DFT results

trigonal GaMnInF6 (P312) by PBEsol → total magnetic moment per atom 0.6 Bohr magnetons per atom
TaFeCo4 (F-43m) by vdW-DF-cx → electronic DOS in a window of about ±0.4 eV centered on the Fermi energy 1.339 states/eV per atom, spin polarisation in the vicinity of the Fermi level -54.28 %, maximum local spin moment 2.665 μB
rhombohedral V2Zn3O8 (R-3m) by r2SCAN → C33 244.0 GPa, C44 54.32 GPa, ν_VRH 0.329, polycrystalline P-wave velocity 6.505 km/s, polycrystalline transverse sound velocity 3.284 km/s, θ_D from the mean sound velocity 492.5 K
trigonal Al3Rh2 (P-3m1) by PBEsol+DMFT → maximum PM-phase persistent d-shell moment 0.054 μB, highest instantaneous on-site magnetic moment of the d electrons 1.094 μB
orthorhombic NiPt4Co2Fe3 (Pmm2), (110)-oriented surface, t_film = 4.3 Å by HSE12s → WF 4.7 eV
monoclinic Al2In3P5 (Cm), neutral missing In atom (site 2 of 3), calculated in a cell of 30 atoms by HISS → calculated largest energy gap near the Fermi level 1.151 eV, calculated electronic gap between occupied and empty levels 0.742 eV, total spin moment per cell 3 μB, maximum local spin moment 0.481 μB [expt.: Al2In3P5 (alloy, P63mc): band gap 2.23 eV (nanostructure, 300 K, photoluminescence)]
orthorhombic V2CaO4 (Cmcm), vanadium-site Ni, substituted fraction x = 1/12 by PBEsol (remark: doubtful: the cells may be in different spin or electronic states, so their differences needn't come from the stated change) → ΔE_sub 2.6 eV
orthorhombic Zr4Hf2CN5 (Pmmm), N-site O (site 1 of 3), substituted fraction x = 1/20 by r2SCAN+D3(BJ) → ΔE_sub -1.3 eV
Co4Ni3 (Immm), (110) surface, 8.0 Å film by PET-OMat-S (machine-learned potential) → surface energy γ 2.1 J m⁻²
ZrTi2Pt4Si4 (Imm2) by HSE06 → atomic volume 15 A^3/atom
Cd2SeTe (P-4m2), neutral Cd interstitial, 32-atom cell, from the pure elements by MACE-MPA-0 (machine-learned potential) → E_f 1.5 eV
tetragonal Cu2BeSiTe4 (I-42m) by TPSSh → calculated largest energy gap near the Fermi level 0.741 eV, calculated electronic gap between occupied and empty levels 0.741 eV
Co2PtNi2Al5 (P4mm), neutral Pt-on-Al antisite (next to 5 Al, 4 Ni and 4 Pt), 40-atom cell, from the pure elements by PBEsol (remark: doubtful) → E_f 0.8 eV
Co2Ni3As2, (010) film, about 11 Å thick (on the ordered crystal's own axes), with Ru for the outermost Co by r2SCAN (remark: doubtful: a missing or small moment may come from starting with too little spin, or none) → WF 4.4 eV
cubic Rh3La4 (I-43d), neutral missing Rh atom, calculated in a cell of 28 atoms by PBEsol (remark: doubtful: the average over energy may be far from the value at the Fermi level itself, and can even change the other way) → electronic DOS in a window of about ±0.4 eV centered on the Fermi energy 0.635 states/eV per atom
monoclinic MoZrO5 (C2/c), O-site H (site 2 of 3), substituted fraction x = 1/20 by r2SCAN (remark: doubtful: the result may have an error that comes from the set-up or the analysis) → maximum local spin moment 0.434 μB